Simulation summary

Calculations on Au3Ag(010) surface [C2/m, monoclinic] (7.2 Å slab) with PBEsol yield a work function of 4.86 eV. Calculations on zinc blende gallium phosphide(110) surface [F-43m, cubic] (9.6 Å slab) with HSE06@PBE yield an ionization energy of 5.76 eV. Experimentally, it has an ionisation energy of 6.01 eV ((110) face). Calculations on GeSb2STe3 [R3m, rhombohedral] with LDA yield a bulk modulus of 46 GPa. Calculations on In_Sn in SnSSe [I41md, tetragonal] (1 out of 8) with AM05 (remark: doubtful: it includes the strain energy of another functional's geometry) yield a substitution energy of 0.59 eV. Calculations on a (001) thin film of LuS (lutetium monosulfide) (with a thickness of about 11 Å) with PBEsol yield a work function of 2.56 eV. With PBEsol, we obtain for the (010) surface of Ag2S [Cmcm] (6.9 Å film) an ionization energy of 5.77 eV. Calculations on a (010) film of Cd2SnO4 (about 10 Å thick, with Ge for the outermost Cd) with HSE06@PBE yield a computed smallest direct gap of 3.104 eV. Calculations on Bi substituting for W (site 1 of 2) in NbW2MoS8 [P3m1] (1 in 6) with PBE+D3(BJ) (remark: doubtful) yield a density of states within about 0.4 eV of the Fermi level of 0.267 states/eV per atom. With TPSS, we obtain for Ge substituting for Si in C40 VSi2 [P6222] (16.7% Ge) a density of states within about 0.4 eV of the Fermi level of 0.465 states/eV per atom. Calculations on HfZrCN [P4/mmm, tetragonal] with PBE yield an elastic constant C13 of 107.2 GPa, an elastic constant C33 of 527.9 GPa and an elastic constant C44 of 169.0 GPa. Calculations on Li2SrPbN2 [Fmmm, orthorhombic] with PBE yield a volume of 17.8 Å³ per atom. With PBEsol, we obtain for vanadium on the Ti site in Ba2TiRuO6 [Fm-3m, cubic] (1 out of 4) a substitution energy of 1.97 eV. With PBEsol, we obtain for Bi_Sn in SnSi5C6 [R3, rhombohedral] (1 out of 4) (remark: doubtful: the moment doesn't fit the electron count, so bands are partly filled on this k-mesh) a net spin moment of the cell of 0.776 μB and a largest spin moment on one atom of 0.084 μB. Calculations on neutral N_i in W2B (ditungsten boride) [I4/mcm, tetragonal] (24-atom cell, W-rich growth conditions) with PBEsol yield a formation energy of 2.11 eV. With PBEsol, we obtain for InGaS3 [C2/m, monoclinic] a formation energy of -0.62 eV per atom. With PBE, we obtain for the (010) surface of Ga2Al2N3As [Cm] (5.1 Å film) a mean distance to the nearest neighbour of 1.942 Å, a distance between the film's outermost nuclei of 4.664 Å and a shortest distance between two atoms of 1.806 Å.